First-principles data

TaSiGe (space group P3₁12, #151) by GGA-PBEsol -> average volume per atom 15.0 Å3/atom
MgZnC (space group P-43m, #215) by HSE -> median photon energy hν for optical transitions 5.560 eV, energy relative to the ordered F-43m structure 58.11 meV/atom
Ga8P7Sb (space group I-42m), -1.6% biaxial strain in the (001) plane by TPSS -> calculated Eg 1.18 eV
W₃FeS₄ (space group P-1, #2) by GGA-PBEsol -> mean density of states in a window of roughly ±0.4 eV centred on EF 0.496 states/eV per atom, spin polarization P close to the Fermi level -15.98 %, highest spin moment of any atom 2.775 Bohr magnetons
ZnPd2Ag (space group Fm-3m) by AM05 -> formation energy -0.31 eV atom⁻¹
PbHg3Te4 (space group Pm) by r²SCAN -> average volume per atom 38.6 Å3/atom
FeSi2 (space group Cmce) by r²SCAN -> ΘD (elastic) 769.0 K; vs measured: Debye temperature = 630 K (0 K, calorimetric, heat capacity)
HfRu₂Cu (space group P4/mmm, #123) by PET-OMat-S (machine-learned potential) -> average volume per atom 14.9 Å3/atom
C12H6N2O2S (space group P21/c), at 2 GPa by rVV10 (remark: doubtful: the cell isn't fully relaxed) -> average volume per atom 9.7 Å3/atom; vs measured: C12H6N2O2S (P21/c) at ambient pressure: volume = 10.99 Å³/atom (120 K, diffraction)
HfTa₂VC₃ (space group R3m, #160) by PET-OMat-S (machine-learned potential) -> Voigt–Reuss–Hill shear modulus 121.2 GPa, E_Hill 309.4 GPa, second-order elastic constant C11 443.7 GPa, second-order elastic constant C12 133.9 GPa, second-order elastic constant C13 131.7 GPa, second-order elastic constant C33 396.8 GPa
FeRhCo₂ (space group P4/mmm, #123) by GGA-PBEsol -> average volume per atom 11.5 Å3/atom
Sn₃Bi₂Se₃Te₃ (space group C2/m, #12) by r²SCAN -> average volume per atom 31.2 Å3/atom